formula	space group	case	theory	remark	result	observed
ZnO	P6_3mc	-	PBE0@PBE	-	calculated smallest direct gap 3.208 eV	ZnO (wurtzite, P63mc): band gap = 3.37 eV (bulk)
InP3O9	Cc	-0.5% biaxial strain in the (001) plane	PBEsol	-	calculated band gap 4.71 eV	unstrained InP3O9 (phase not stated): band gap = 5.6 eV
Sn4Ge7Si	P3m1	-	LDA	-	density of states within about 0.4 eV of the Fermi level 0.144 states/eV per atom	-
K6ZnS4	P6_3mc	+1.5% uniaxial strain parallel to [11-20]	PBEsol	-	mean transverse strain -0.455 %	-
Cs2Rb2Cl3Br	P4mm	-0.8% equibiaxial strain in (100)	PBE+D4	-	volume 34.9 Å³/atom	-
AuIn4	C2/m	+1% equibiaxial strain in (100)	PBE	-	density of states within about 0.2 eV of the Fermi level 0.398 states/eV per atom	-
Mg3Ag13	P4mm	-3% biaxial strain in the (001) plane, other dimensions held	PBEsol	doubtful	energy relative to the unstrained cell 23.07 meV/atom	-
LaGaSb2	C2221	-	PBEsol	doubtful	density of states within about 0.2 eV of the Fermi level 0.229 states/eV per atom	-
MgScGaSnN4	Pm	+2.4% equibiaxial strain in (100)	PBEsol	-	longest distance from N to its first shell of neighbours 2.148 Å; strain normal to the (100) plane -2.647 %	-
α-GaAsO4	P3121	-	PBE	-	mean electron effective mass 0.44 m_e	-
CoPd2Si6	P-3m1	-	PET-OMat-S (machine-learned potential)	-	volume 15.0 Å³/atom	-
ZrGe2SiO8	Pmmm	-	rigid-ion Morse (force field)	-	volume 10.1 Å³/atom	-
SnGeSi2O8	C2	+2.4% equibiaxial strain in (100)	PBE	-	mean electron effective mass 0.66 m_e	-
Sc5InN6	Cmmm	+1.5% biaxial strain in the (100) plane	r2SCAN0	-	calculated band gap 2.48 eV	-
YAlN2	P3m1	-	PET-OMat-S+D3(BJ) (machine-learned potential)	-	bulk modulus 125 GPa	-
PbNaO2	P4/mmm	-	PBEsol	-	density 7.939 g/cm³; mean distance to the nearest neighbour 2.269 Å; lattice constant a 3.476 Å; lattice constant c 4.538 Å; mean distance from the Pb site to its 6 nearest neighbours 2.395 Å	-
WMo2N3	P-3m1	-	PBE	-	density of states within about 0.4 eV of the Fermi level 0.469 states/eV per atom	-
In3PAs2	C222_1	-	MACE-MPA-0 (machine-learned potential)	-	volume 28.5 Å³/atom	-
ordered AlP0.375As0.625	Cm	ordering with Cm symmetry, 33% of pairs unlike	HSE06@PBE	-	calculated smallest direct gap 2.121 eV	-
SnSi5C6	P3m1	+2.4% equibiaxial strain in (0001)	HSE06@PBE	-	calculated band gap 1.98 eV	-
CdZnSi2O6	R3	-	PBE+D3(BJ)	doubtful	hole mass (harmonic mean over directions) 2.132 m_e	-
ordered In0.5Ga0.5P	P3m1	-	PBE0	-	calculated smallest direct gap 2.165 eV	In0.5Ga0.5P (alloy, F-43m): band gap = 1.9 eV (298 K, direct, random alloy (disordered Ga/In))
Na2TaNbAs4	C2/m	-	PBE	-	density 6.136 g/cm³; mean distance to the nearest neighbour 2.720 Å; lattice constant a 15.75 Å; lattice constant b 3.619 Å; lattice constant c 5.912 Å; β of the conventional cell 95.58 °	-
SiTi	Fm-3m	-0.5% biaxial strain in the (001) plane	PBE	-	volume 16.4 Å³/atom	-
rhombohedral LaCrO3	-	+1.5% uniaxial strain parallel to [0001]	PBEsol	-	volume 11.4 Å³/atom	unstrained LaCrO3 (R-3c): volume = 11.79 Å³/atom (diffraction)
Cu2CdSiSe4	I-4	+1.5% uniaxial strain parallel to [001]	PBEsol	-	lattice constant a 5.574 Å; lattice constant c 11.41 Å; density 5.466 g/cm³; mean distance to the nearest neighbour 2.381 Å; shortest distance from Cu to its first shell of neighbours 2.388 Å; longest distance from Cu to its first shell of neighbours 2.420 Å	-
matlockite-type SrFCl	P4/nmm	+3% uniaxial strain parallel to [100]	GW (G0W0@LDA)	-	calculated smallest direct gap 8.948 eV	-
ordered Hf0.5Ti0.5B2	P6/mmm	+3.6% uniaxial strain parallel to [0001]	PBEsol	-	volume 9.3 Å³/atom	-
NiSi	Pmmn	external pressure of 12 GPa	r2SCAN	without LO-TO splitting	highest zone-center phonon frequency 454 cm-1	NiSi (Pnma): highest zone-centre phonon = 398 cm⁻¹ (film, Raman scattering at room temperature)
SrCaNCl	R3m	+2.4% equibiaxial strain in (0001)	r2SCAN	-	mean electronic relative permittivity 4.268	-
BiSbS3	-	two-dimensional (2D) nanosheet, uniaxial strain of -1.5% in the sheet plane, transverse to the shortest primitive vector	PBEsol	-	mean distance to the nearest neighbour 2.712 Å; height between the outermost atoms 6.573 Å; shortest distance from Bi to its first shell of neighbours 2.701 Å; longest distance from Bi to its first shell of neighbours 2.944 Å; transverse strain in the plane 0.442 %	-
Tl4C2TeSe	R3m	-	PET-OMAD-S (machine-learned potential)	without LO-TO splitting	highest zone-center phonon frequency 457 cm-1	-